Calculated properties

ordered Hf0.5Ti0.5S (Imm2)
functional: PET-OMAD-S (machine-learned potential)
atomic volume: 15.6 A^3/atom

Hg2Zn3Se3Te2 (Cm)
functional: HSE06
atomic volume: 27.7 A^3/atom

ordered Cd0.6Zn0.4Te (Cm)
functional: PET-OMAD-S (machine-learned potential)
atomic volume: 31.6 A^3/atom

Bi2I5Br (P1)
functional: r2SCAN+D3(BJ)
atomic volume: 42.4 A^3/atom

Ca4GeTe4S (I4)
functional: PBEsol
atomic volume: 29.0 A^3/atom

Ba2NbN3 (C2/c)
functional: r2SCAN
atomic volume: 20.2 A^3/atom

HfTiGe (I4/mmm)
functional: MACE-MPA-0 (machine-learned potential)
atomic volume: 17.7 A^3/atom

WNiIrCo (Ama2)
functional: r2SCAN
remark: doubtful
atomic volume: 12.8 A^3/atom

ordered Sc3Ga0.5Al0.5 (Amm2)
functional: r2SCAN
atomic volume: 21.4 A^3/atom

B3AlNAs3 (Amm2)
functional: r2SCANh
atomic volume: 13.1 A^3/atom

Ag2Sn (I4/mmm)
functional: PET-OMat-S (machine-learned potential)
atomic volume: 20.4 A^3/atom

ordered Rb0.5Na0.5Mg0.5Cd0.5Bi (Pmm2)
functional: r2SCAN
atomic volume: 34.1 A^3/atom

ScNiC2 (P4/nmm)
functional: r2SCAN+rVV10
atomic volume: 10.1 A^3/atom

ordered VSe0.25S0.75 (Pm)
functional: PBEsol
atomic volume: 13.6 A^3/atom

ordered CdS0.4Se0.6 (R3m)
functional: HSE06
atomic volume: 27.5 A^3/atom

RhAg3Zn4 (P4/mmm)
functional: r2SCAN
atomic volume: 14.9 A^3/atom

PrCd2 (P6/mmm)
functional: PBEsol
atomic volume: 23.0 A^3/atom
observed: PrCd2 (P-3m1): volume = 25.29 Å³/atom (diffraction)

Ca2Rh (Fm-3m)
functional: PBEsol
atomic volume: 26.4 A^3/atom

ScF3 (Pm-3m)
functional: PET-MAD-S 1.6 (machine-learned potential)
atomic volume: 16.4 A^3/atom
observed: volume = 16.15 Å³/atom (300 K, diffraction)

ordered Zr0.5Ti0.5S0.5Se1.5 (P1)
functional: rVV10
atomic volume: 23.7 A^3/atom

Hf3Co2Au3 (P-62m)
functional: r2SCAN
atomic volume: 16.8 A^3/atom

DyAgAu4 (I-4m2)
functional: SevenNet-l3i5 (machine-learned potential)
atomic volume: 20.3 A^3/atom

RbAlBiH (P3m1)
functional: MACE-MPA-0 (machine-learned potential)
atomic volume: 28.8 A^3/atom

MgCd3Ir4Rh4Al4 (P-43m)
functional: PBEsol
atomic volume: 14.5 A^3/atom

β-tridymite SiO2 (P63/mmc)
functional: MS2
atomic volume: 16.9 A^3/atom
observed: volume = 15.23 Å³/atom (diffraction)

ordered Cd0.5Hg1.5GeTe4 (C2)
functional: r2SCAN
atomic volume: 35.3 A^3/atom

Y8C2BiSb3 (Amm2)
functional: PBEsol
atomic volume: 25.1 A^3/atom

Te5S (P1)
functional: r2SCAN+D3(BJ)-ATM+SOC
atomic volume: 33.4 A^3/atom

ordered CdSe0.5Te0.5 (I-42d)
functional: r2SCAN
atomic volume: 31.9 A^3/atom

Lu2HfIn5 (Cmmm)
functional: HSE06
atomic volume: 23.7 A^3/atom

CsLaSTe (R3m)
functional: PBEsol
atomic volume: 36.1 A^3/atom

ordered Ta0.25Nb0.75Ru3 (Im-3m)
functional: PET-MAD-S 1.6 (machine-learned potential)
atomic volume: 14.5 A^3/atom